DFT results

PBEsol gives Zr at the Nb position in BiNbLi<sub>2</sub>O<sub>6</sub> [#148] (1 of 4 replaced) a theoretical widest gap near the Fermi level of 1.418 eV and a theoretical gap between filled and empty levels of 0.000 eV.
When undoped MgSiO3 (enstatite, Pbca) is measured, the band gap is 8.8 eV (300 K, normal-incidence specular reflectance). PBE predicts that a neutral vacancy on the O sublattice (next to 1 Si) in magnesium metasilicate (MgSiO<sub>3</sub>) [#12] (30-atom supercell) has a theoretical widest gap near the Fermi level of 3.370 eV and a theoretical gap between filled and empty levels of 3.370 eV.
Experiment gives undoped BiCu3S3 (P212121) an optical gap of 1.4 eV (direct forbidden Tauc fit, optical absorption). PBE gives Pb at the Bi position in BiCu<sub>3</sub>S<sub>3</sub> [#19] (1 of 4 replaced) a theoretical widest gap near the Fermi level of 0.722 eV and a theoretical gap between filled and empty levels of 0.000 eV.
r2SCAN0 predicts that a neutral Ta antisite on the Lu site (site 1 of 2) in NbTaLu<sub>2</sub>O<sub>8</sub> [#3] (24-atom supercell) has a theoretical widest gap near the Fermi level of 3.708 eV, a theoretical gap between filled and empty levels of 1.558 eV, a net spin moment of the cell of 2 μB and a largest spin moment on one atom of 0.375 μB.
HSE06 predicts that Sb at the Si position in SnTiSi<sub>2</sub>O<sub>8</sub> [#71] (1 of 6 replaced) has a theoretical widest gap near the Fermi level of 3.174 eV and a theoretical gap between filled and empty levels of 0.000 eV.
HSE06 predicts that ordered Mg<sub>0.5</sub>Zn<sub>0.5</sub>Se [#115] has a theoretical widest gap near the Fermi level of 2.784 eV and a theoretical gap between filled and empty levels of 2.784 eV.
PBE gives a neutral Cd vacancy (site 3 of 6) in Cd6S5Te [P3m1] (36-atom cell) (remark: doubtful: the moment doesn't fit the electron count, so bands are partly filled on this k-mesh) a theoretical widest gap near the Fermi level of 0.582 eV and a theoretical gap between filled and empty levels of 0.000 eV.
PBE0 gives spinel cadmium indium oxide a theoretical widest gap near the Fermi level of 3.239 eV and a theoretical gap between filled and empty levels of 3.239 eV.
PBE gives Hg at the Ag position in AgYO<sub>2</sub> [#194] ((0001) biaxial strain ε<sub>∥</sub> = +1.2% (ordered-cell indexing), 1 of 8 sublattice sites) a theoretical widest gap near the Fermi level of 1.352 eV and a theoretical gap between filled and empty levels of 0.183 eV.
PBE+D3(BJ) predicts that Zn<sub>3</sub>Cd<sub>3</sub>S<sub>4</sub>Se<sub>2</sub> [#156] has a theoretical widest gap near the Fermi level of 1.061 eV and a theoretical gap between filled and empty levels of 1.061 eV.
Experiment gives Ga2O3 (β, monoclinic) a band gap of 4.8 eV (approximate). HSE06@PBE predicts that gallium sesquioxide (Ga<sub>2</sub>O<sub>3</sub>) [#2] has a theoretical widest gap near the Fermi level of 3.656 eV and a theoretical gap between filled and empty levels of 3.656 eV.
PBEsol predicts that ordered Ge<sub>0.2</sub>Si<sub>0.8</sub>C [#8] has a theoretical widest gap near the Fermi level of 1.302 eV and a theoretical gap between filled and empty levels of 1.302 eV.
r2SCAN0 predicts that a neutral Ca antisite on the Zn site in BiZnCaF [#129] (32-atom supercell) has a theoretical widest gap near the Fermi level of 1.774 eV and a theoretical gap between filled and empty levels of 1.774 eV.
HSE06 predicts that a neutral O vacancy in dolomite-type BaB2TiO6 [R-3] (30-atom cell) has a theoretical widest gap near the Fermi level of 2.374 eV and a theoretical gap between filled and empty levels of 2.374 eV.
LDA gives a neutral Sn-on-Ge antisite (site 4 of 4) in SnGe4STe4 [Cm] (30-atom cell) (remark: doubtful: the k-points may have missed a band edge, or a crossing of bands) a theoretical widest gap near the Fermi level of 0.627 eV and a theoretical gap between filled and empty levels of 0.627 eV.
PBE gives Pb at the Li position (site 1 of 2) in Li<sub>4</sub>Ag<sub>3</sub>NaS<sub>4</sub> [#215] (25% Pb doping) a theoretical widest gap near the Fermi level of 1.234 eV and a theoretical gap between filled and empty levels of 0.000 eV.
Experimentally, undoped YNbO4 (C2/c) has an optical gap of 4.3 eV (luminescence excitation spectrum). r2SCAN predicts that a neutral vacancy on the Y sublattice in yttrium orthoniobate (YNbO<sub>4</sub>) [#13] (24-atom supercell) has a theoretical widest gap near the Fermi level of 2.373 eV and a theoretical gap between filled and empty levels of 0.252 eV.
TASK gives Sr<sub>2</sub>H<sub>2</sub>ClBr [#99] a theoretical widest gap near the Fermi level of 5.594 eV and a theoretical gap between filled and empty levels of 5.594 eV.
HSE06@PBE predicts that AlGa<sub>2</sub>InO<sub>6</sub> [#8] has a theoretical widest gap near the Fermi level of 3.706 eV and a theoretical gap between filled and empty levels of 3.706 eV.
Experiment gives undoped BaZrO3 (Pm-3m) a band gap of 5.02 eV (powder, diffuse reflectance). PBE gives a neutral Ba vacancy in BaZrO3 [P4/mmm] (under +1.5% of biaxial strain in the (001) plane, 30-atom cell) a theoretical widest gap near the Fermi level of 3.193 eV and a theoretical gap between filled and empty levels of 0.000 eV.
Experiment gives Mg0.4Zn0.6O (alloy, wurtzite, P63mc) an optical gap of 4.35 eV (film, 298 K, approximate, excitonic absorption edge, barrier layers, optical transmittance). HSE06@PBE predicts that a neutral vacancy on the O sublattice (site 2 of 5) in ordered Mg<sub>0.4</sub>Zn<sub>0.6</sub>O [#160] (30-atom supercell) has a theoretical widest gap near the Fermi level of 1.640 eV and a theoretical gap between filled and empty levels of 1.640 eV.
HSE06 gives a neutral vacancy on the O sublattice (next to 2 W) in WHfO<sub>5</sub> [#5] (28-atom supercell) a theoretical widest gap near the Fermi level of 1.972 eV, a theoretical gap between filled and empty levels of 1.220 eV, a net spin moment of the cell of 2 μB and a largest spin moment on one atom of 0.844 μB.
PBEsol gives a neutral vacancy on the Co sublattice in PbSn<sub>3</sub>Co<sub>4</sub>Nb<sub>4</sub> [#215] (24-atom supercell) a theoretical widest gap near the Fermi level of 0.663 eV and a theoretical gap between filled and empty levels of 0.000 eV.
As measured, Mg0.5Zn0.5O (alloy) has a band gap of 4.5 eV (film). HSE06@PBE predicts that ordered Mg<sub>0.5</sub>Zn<sub>0.5</sub>O [#156] has a theoretical widest gap near the Fermi level of 3.208 eV and a theoretical gap between filled and empty levels of 3.208 eV.
LDA gives a neutral H interstitial in ZnCd3Te4 [P-43m] (32-atom cell) a theoretical widest gap near the Fermi level of 0.707 eV and a theoretical gap between filled and empty levels of 0.000 eV.
LDA predicts that cotunnite-type calcium dihydride [#62] has a theoretical widest gap near the Fermi level of 2.791 eV and a theoretical gap between filled and empty levels of 2.791 eV.
PBEsol predicts that Cl at the O position (site 2 of 2) in CaNaBO<sub>3</sub> [#15] (16.7% Cl doping) has a theoretical widest gap near the Fermi level of 1.942 eV and a theoretical gap between filled and empty levels of 0.000 eV.
rev-vdW-DF2 predicts that N at the O position in aluminum chloride oxide (AlOCl) [#59] (1 of 8 replaced) has a theoretical widest gap near the Fermi level of 4.675 eV and a theoretical gap between filled and empty levels of 0.692 eV.
LDA predicts that Zn2SSe [P3m1] has a theoretical widest gap near the Fermi level of 1.325 eV and a theoretical gap between filled and empty levels of 1.325 eV.
Experimentally, In0.5Al0.5P (zincblende random alloy, F-43m) has a smallest direct gap of 2.6 eV (film, low-temperature optical absorption). PBE predicts that Ge at the P position (next to 1 Al and 3 In) in CuPt-type In<sub>0.5</sub>Al<sub>0.5</sub>P (12.5% Ge doping, in-plane biaxial strain of -2.4%, (0001) orientation (pseudocubic {111})) has a theoretical widest gap near the Fermi level of 0.205 eV and a theoretical gap between filled and empty levels of 0.000 eV.
In experiments on BiI (C2/m), the band gap is 0.14 eV (ARPES on cleaved). PBE+D3(BJ) gives Te substituting for I (site 2 of 2) in beta-BiI [C2/m] (1 in 12) (remark: doubtful: the moment doesn't fit the electron count, so bands are partly filled on this k-mesh) a theoretical widest gap near the Fermi level of 0.412 eV and a theoretical gap between filled and empty levels of 0.000 eV.
When AlGa2N3 (alloy, P63mc) is measured, the band gap is 4.09 eV (film, photoluminescence peak). HSE06 predicts that C at the N position (site 1 of 6) in AlGa<sub>2</sub>N<sub>3</sub> [#156] (16.7% C doping) (remark: doubtful) has a theoretical widest gap near the Fermi level of 1.119 eV, a net spin moment of the cell of 0.120 μB and a largest spin moment on one atom of 0.062 μB.